{"compound": "Ag₄Br₅Na", "space_group": "I4/mmm, No. 139", "method": "PBEsol", "remark": "without LO-TO splitting", "top zone-centre optical mode [cm^-1]": 180}
{"compound": "Hf₂S₂Se₄Sn", "space_group": "P3m1, No. 156", "method": "MACE-MPA-0+D3(BJ) (machine-learned potential)", "remark": "without LO-TO splitting", "top zone-centre optical mode [cm^-1]": 311}
{"compound": "MgCdInBi", "space_group": "Pmmm", "system": "-0.8% uniaxial strain along [001]", "method": "r2SCAN", "remark": "without LO-TO splitting", "top zone-centre optical mode [cm^-1]": 169}
{"compound": "Ti3Mo3Ge2Si", "space_group": "P-62m", "system": "-1% uniaxial strain along [0001]", "method": "PBEsol", "remark": "without LO-TO splitting", "top zone-centre optical mode [cm^-1]": 457}
{"compound": "LaNi₂ScSn₂", "space_group": "P3̄m1, No. 164", "system": "+2.25% shear strain between [11-20] and [0001]", "method": "MACE-MPA-0 (machine-learned potential)", "remark": "without LO-TO splitting", "top zone-centre optical mode [cm^-1]": 220}
{"compound": "CrB-type niobium monoboride", "system": "+3% shear strain between [001] and [010]", "method": "r2SCAN", "remark": "without LO-TO splitting", "top zone-centre optical mode [cm^-1]": 626}
{"compound": "AlIn₃Zn₂Zr₆", "space_group": "I4mm, No. 107", "method": "r2SCAN", "remark": "without LO-TO splitting", "top zone-centre optical mode [cm^-1]": 267}
{"compound": "Al₃GaS₄Te₂", "space_group": "Cm, No. 8", "method": "r2SCAN", "remark": "without LO-TO splitting", "top zone-centre optical mode [cm^-1]": 484}
{"compound": "CrV", "space_group": "Pm3̄m, No. 221", "method": "r2SCAN", "remark": "without LO-TO splitting", "top zone-centre optical mode [cm^-1]": 323}
{"compound": "AlInPSb", "space_group": "Pmm2, No. 25", "method": "r2SCAN", "remark": "without LO-TO splitting", "top zone-centre optical mode [cm^-1]": 381}
{"compound": "RuPdO2", "space_group": "R-3m", "method": "HSE06", "remark": "without LO-TO splitting", "top zone-centre optical mode [cm^-1]": 704}
{"compound": "Cu₄KNb₂S₈Tl", "space_group": "Pm, No. 6", "system": "+2% biaxial strain in the (100) plane, other dimensions held", "method": "PBEsol", "remark": "without LO-TO splitting", "top zone-centre optical mode [cm^-1]": 443}
{"compound": "Ag2CdSiSeTe3", "space_group": "Cm", "system": "-1.2% biaxial strain in the (100) plane", "method": "PET-OMat-S (machine-learned potential)", "remark": "without LO-TO splitting", "top zone-centre optical mode [cm^-1]": 358}
{"compound": "Ga₃Ir₂Pd", "space_group": "P4/mmm, No. 123", "system": "+1.5% shear strain between [100] and [001]", "method": "HSE06", "remark": "without LO-TO splitting", "top zone-centre optical mode [cm^-1]": 253}
{"compound": "GaInLa", "space_group": "P3m1, No. 156", "method": "PET-MAD-S 1.6 (machine-learned potential)", "remark": "without LO-TO splitting", "top zone-centre optical mode [cm^-1]": 193}
{"compound": "KTl2TaO4", "space_group": "Cm", "system": "-1% biaxial strain in the (001) plane", "method": "PBEsol", "remark": "without LO-TO splitting", "top zone-centre optical mode [cm^-1]": 836}
{"compound": "GaAlN2", "space_group": "Pmmn", "system": "+1.5% shear strain between [010] and [001]", "method": "r2SCAN", "remark": "without LO-TO splitting", "top zone-centre optical mode [cm^-1]": 707}
{"compound": "Ag₂In₂S₃Se", "space_group": "C2, No. 5", "method": "PBEsol", "remark": "without LO-TO splitting", "top zone-centre optical mode [cm^-1]": 308}
{"compound": "zinc-blende magnesium telluride", "system": "on the lattice of MnTe", "method": "PET-OMat-S (machine-learned potential)", "remark": "without LO-TO splitting", "top zone-centre optical mode [cm^-1]": 246, "experimental value": "unstrained MgTe (phase not stated): zone-centre TO phonon 235 cm⁻¹ (300 K, Raman spectroscopy)"}
{"compound": "AgBC₄N₂P₂", "space_group": "Cmm2, No. 35", "method": "PBEsol", "remark": "without LO-TO splitting", "top zone-centre optical mode [cm^-1]": 2261}
{"compound": "CoCuTi2", "space_group": "Imm2", "method": "EAM (force field)", "remark": "without LO-TO splitting", "top zone-centre optical mode [cm^-1]": 300}
{"compound": "Be2SnZn2Se5", "space_group": "Imm2", "method": "PBEsol", "remark": "without LO-TO splitting", "top zone-centre optical mode [cm^-1]": 538}
{"compound": "AgHg2InSe4", "space_group": "I-42m", "system": "-2% biaxial strain in the (001) plane", "method": "PBEsol", "remark": "without LO-TO splitting", "top zone-centre optical mode [cm^-1]": 203}
{"compound": "Al₂FeIr₂PtTi₂", "space_group": "P4̄m2, No. 115", "method": "MACE-MPA-0 (machine-learned potential)", "remark": "without LO-TO splitting", "top zone-centre optical mode [cm^-1]": 315}
{"compound": "ZrV4W", "space_group": "F-43m", "system": "at 9 GPa", "method": "r2SCAN", "remark": "without LO-TO splitting", "top zone-centre optical mode [cm^-1]": 367}
{"compound": "AgCNS", "space_group": "Pnnm, No. 58", "system": "-0.75% biaxial strain in the (001) plane", "method": "MACE-MPA-0 (machine-learned potential)", "remark": "without LO-TO splitting", "top zone-centre optical mode [cm^-1]": 2145, "experimental value": "unstrained AgCNS (C2/c): highest zone-centre phonon 2150 cm⁻¹ (powder, Raman)"}
{"compound": "Cd4HgZnS6", "space_group": "P3m1", "method": "r2SCAN", "remark": "without LO-TO splitting", "top zone-centre optical mode [cm^-1]": 323}
{"compound": "cubic mercuric telluride", "space_group": "F4̄3m, No. 216", "system": "-1% uniaxial strain along [110]", "method": "r2SCAN", "remark": "without LO-TO splitting", "top zone-centre optical mode [cm^-1]": 102, "experimental value": "HgTe (zinc blende, F-43m): highest zone-centre phonon 116 cm⁻¹ (film, 1.5 K, resonant Raman scattering)"}
{"compound": "Al₄P₃Sb", "space_group": "Amm2, No. 38", "method": "PBEsol", "remark": "without LO-TO splitting", "top zone-centre optical mode [cm^-1]": 427}
{"compound": "GaGeTe", "space_group": "C2/m", "system": "+2.25% uniaxial strain along [100]", "method": "rVV10", "remark": "doubtful: it relaxed to a cell whose proportions differ from the given one's by over 8%; without LO-TO splitting", "top zone-centre optical mode [cm^-1]": 259, "experimental value": "unstrained GaGeTe (alpha, trigonal layered, R-3m): highest zone-centre phonon 296 cm⁻¹ (300 K, Raman scattering)"}
{"compound": "Ta3W2Ti", "space_group": "Cmm2", "method": "MACE-MPA-0 (machine-learned potential)", "remark": "without LO-TO splitting", "top zone-centre optical mode [cm^-1]": 174}
{"compound": "Ti3PtN", "space_group": "Pm-3m", "method": "PBEsol", "remark": "without LO-TO splitting", "top zone-centre optical mode [cm^-1]": 687}